With GGA-PBEsol, we obtain for the (010) face of Sc6GeTe5 in C2/m (12.2 Å thick film) a density of states within about 0.2 eV of the Fermi level of 0.728 states/eV per atom. With HSE, we obtain for the (100) face of MgLaZn2In in I-4m2 (6.6 Å thick film) a work function of 3.63 eV. Calculations on a neutral Ag-on-Sb antisite (site 2 of 2) in AgSbTe2 in P-3m1 (36-atom cell) with r2SCAN+SOC yield a density of states within about 0.4 eV of the Fermi level of 0.417 states/eV per atom. With HSE, we obtain for CaTi2In2Ga2 in Imm2 a calculated band gap of 0.00 eV. Calculations on a substitutional strontium impurity at the calcium site (Sr_Ca) in CaGa4 in I4/mmm (1 out of 9) with BEEF-vdW yield a density of states within about 0.4 eV of the Fermi level of 0.254 states/eV per atom. Calculations on In4GaN5 in R3m with TASK yield a calculated widest gap near the Fermi level of 0.544 eV and a calculated gap between filled and empty levels of 0.544 eV. Experiment gives Ga0.2In0.8N (alloy, P63mc) a band gap of 0.98 eV (film, 10 K, photoluminescence). Calculations on the (100) face of PbHg4Se5 in Imm2 (4.4 Å thick film) with GGA-PBEsol yield a calculated smallest direct gap of 1.696 eV. Calculations on Ti2ZnO in Cmcm with SevenNet-l3i5 (machine-learned potential) yield a volume of 13.1 Å³ per atom. Calculations on the (100) surface of BaAu2GaAl in P4/nmm (6.9 Å film) with r2SCAN+SOC yield a work function of 3.29 eV. With optB88-vdW, we obtain for YAuSi in P6_3mc a density of states within about 0.4 eV of the Fermi level of 0.432 states/eV per atom. With GGA-PBEsol, we obtain for VMoCu10 in C2/m (remark: doubtful: the cell and its end members may not have kept one structure) an energy of mixing from VCu5 and MoCu5 in the Cmmm structure of 13.58 meV/atom. Calculations on LaOCl (lanthanum oxychloride) in P4/nmm with HSE yield a calculated band gap of 5.62 eV.